We ran DFT-PBEsol on AlInMnNi (P4/mmm) (+2% biaxial strain in the (001) plane) and found that its DOS within ~0.2 eV of EF is 0.570 states/eV per atom, its spin polarisation in the vicinity of the Fermi level is -1.48 %, its maximum site-projected spin moment is 2.537 μB, its energy difference ΔE with respect to the unstrained lattice is 4.439 meV atom⁻¹ and its average in-plane stress (tensile positive) is 2.668 GPa. As measured, GaP (zincblende, F-43m) has a bulk modulus of 90 GPa (300 K). When wurtzite GaP (P63mc) is calculated with PET-MAD-S 1.6 (machine-learned potential), the bulk modulus B is 80 GPa. We ran DFT-PBE on Co4HfTiSi4 (Cmmm) and found that its ΔHf is -0.7 eV/atom. When In2GaAlAs4 (P-4m2) (on the lattice of In2GaAlSb4) is calculated with B3PW91, the calculated band gap is 0.0 eV. We ran PET-OMat-S (machine-learned potential) on MgCd2ZnSe4 (Imm2, #44) and found that its bulk modulus B is 46 GPa. In experiments on unstrained Cu2ZnSnS4 (I-4), the volume is 20.02 Å³/atom (293 K, diffraction). When stannite-type CZTS (+1.5% biaxial strain parallel to (110)) is calculated with DFT-PBEsol, the V/N is 20 Å3/atom. In the lab, SrO2 (I4/mmm) shows a volume of 13.76 Å³/atom (diffraction). We ran PET-MAD-S 1.6 (machine-learned potential) on SrO2 (I4/mmm) and found that its V/N is 14 Å3/atom. When Sc4InN5 (R-3m) (+2% biaxial strain in the (0001) plane) is calculated with DFT-r2SCAN, the conduction-band effective mass is 0.43 m₀. When HZO (HfZrO4) (P-4m2, #115) is calculated with DFT (LDA), the calculated band gap is 4.1 eV. When TaNb2N3 (P-62m, #189) is calculated with DFT-PBE, the calculated band gap is 0.0 eV. When NbMo3S8 (Imm2, #44) (+0.8% biaxial strain parallel to (010)) is calculated with PBE+D3(BJ) (remark: doubtful), the DOS within ~0.4 eV of EF is 0.238 states/eV per atom. When Sb4Se3SI4 (Pm, #6) (-2% uniaxial strain parallel to [100]) is calculated with PET-OMAD-S+D3(BJ) (machine-learned potential), the V/N is 27 Å3/atom. We ran PBE+U on Sr2MgCr2O7 (P-421m, #113) and found that its V/N is 15 Å3/atom. When silver nitrate (AgNO3) (R3c, #161) is calculated with SevenNet-0 (machine-learned potential), the arithmetic mean of the Voigt and Reuss shear moduli is 5.19 GPa, the Young's modulus (Voigt–Reuss–Hill average) is 14.87 GPa, the single-crystal elastic constant C11 is 56.44 GPa, the single-crystal elastic constant C12 is 45.27 GPa, the single-crystal elastic constant C13 is 31.00 GPa and the single-crystal elastic constant C33 is 32.70 GPa. We ran DFT-PBE on Ga2SbB3N6 (P3m1, #156) and found that its DOS within ~0.4 eV of EF is 0.141 states/eV per atom. When Mo4IrPt2Ag (Pmm2, #25) (-0.75% biaxial strain parallel to (001)) is calculated with MACE-MPA-0 (machine-learned potential), the V/N is 15 Å3/atom. We ran DFT (LDA) on Al2NP (P-4m2) and found that its single-crystal elastic constant C33 is 166.5 GPa, its single-crystal elastic constant C44 is 87.04 GPa, its Poisson's ratio from the Hill-averaged bulk and shear moduli is 0.297, its empirical Vickers hardness estimate is 9.203 GPa, its polycrystalline longitudinal sound velocity is 8.627 km s⁻¹ and its aggregate shear-wave velocity VS is 4.639 km s⁻¹. We ran DFT-PBE on HgMg3S3Se (P3m1, #156) and found that its bulk modulus B is 51 GPa. Experimentally, SiO2 (P3221) has a formation enthalpy of -910.94 kJ/mol, or -3.1471 eV/atom (alpha, 298 K). We ran SevenNet-0 (machine-learned potential) on alpha-quartz silica and found that its ΔHf is -2.8 eV/atom. When HfSi3O8 (C2) (+0.8% uniaxial strain along [001]) is calculated with DFT-PBE, the conduction-band effective mass is 0.62 m₀. We ran DFT-PBE on NaBiO2 (R-3m, #166) (+1.5% biaxial strain parallel to (10-10)) (remark: doubtful) and found that its direction-averaged hole mass mh (harmonic mean) is 2.295 m₀. We ran AM05 on HgZnTe2 (P63mc) and found that its V/N is 32 Å3/atom. We ran DFT-PBEsol on SnSb2O6 (R3, #146) (ordered R3 structure with 50% unlike-atom pairs) and found that its V/N is 15 Å3/atom. When NbTa3 (P4/mmm) is calculated with SevenNet-0 (machine-learned potential) (remark: without LO-TO splitting), the highest phonon wavenumber at q = 0 (without LO–TO splitting) is 120 cm⁻¹.